Computed values

crystal  space group  case  method  result  lab value
GeGaSbSe  P3m1  -  AFQMC  cohesion energy 3.380 eV atom⁻¹  -
211 MAX phase V2AlC  -  -  DFT-LDA  electronic DOS in a window of about ±0.2 eV centered on the Fermi energy 0.565 states/eV per atom  -
orthorhombic CuGaSiO4  Imma  on the lattice of CuInSiO4  mBEEF  calculated band gap 0.15 eV  -
monoclinic Sc4HfTiIr6  C2/m  -  PET-OMAD-S (machine-learned potential)  V/N 16.1 A^3/atom  -
trigonal CdHg3Zn4S8  P3m1  -  Stillinger-Weber (force field)  Hill-averaged shear modulus G_H 30.12 GPa; isotropic Young's modulus in the Voigt–Reuss–Hill (VRH) scheme 80.69 GPa; c11 131.4 GPa; c12 63.08 GPa; c13 58.98 GPa; c33 128.5 GPa  -
orthorhombic RbIn2  Imma  -  WC  calculated band gap 0.00 eV  -
orthorhombic Y2CuAgSn  Amm2  at 6 GPa  GGA-PBEsol  V/N 20.3 A^3/atom  -
hexagonal HfS2  P63mc  -  r2SCAN+D3(BJ)  calculated band gap 1.44 eV  HfS2 (CdI2-type layered hexagonal, P-3m1): band gap 2.01 eV (single crystal, 300 K, optical absorption)
rhombohedral MgCdS2  R3m  -1.5% biaxial strain in the (0001) plane  r²SCAN  a 4.019 angstrom; unit cell dimension c 20.22 angstrom; D_calc 3.538 g/cm3; average nearest-neighbor distance 2.460 angstrom; d_min(Mg–first shell) 2.437 angstrom; longest Mg bond length in the first coordination shell 2.449 angstrom  -
tetragonal Ta2V2WCr  P4mm  -  GGA-PBEsol  lowest optical phonon frequency at Γ (imaginary shown as negative) 38.29 1/cm  -
cubic TiIrCdAl  F-43m  -  GGA-PBEsol  B_0 172 GPa  -
Hf2SiGeO8  C222  -  r²SCAN  lowest optical phonon frequency at Γ (imaginary shown as negative) 98.87 1/cm; average electronic part of the relative permittivity 3.779; zero-frequency electronic refractive index (directional average) 1.944  -
monoclinic KNaIn2IBr3  Pm  -  GGA-PBEsol  B_0 18 GPa  -
α-V2O5  -  -1.5% biaxial strain in the (100) plane  r2SCAN+rVV10  V/N 12.1 A^3/atom  unstrained V2O5 (Pmmn): volume 12.80 Å³/atom (292 K, diffraction)
RbLi2As  Fm-3m  -  vdW-DF3-opt1  lowest optical phonon frequency at Γ (imaginary shown as negative) 97.66 1/cm  -
tetragonal BaSr3AsBiO  I4mm  -  r²SCAN  reciprocal of the direction-averaged inverse hole effective mass 0.312 mₑ; ω_max(Γ) of the simulation cell 294.8 1/cm; mixing energy relative to Sr4AsBiO and Ba4AsBiO in the I4mm structure -11.21 meV/atom  -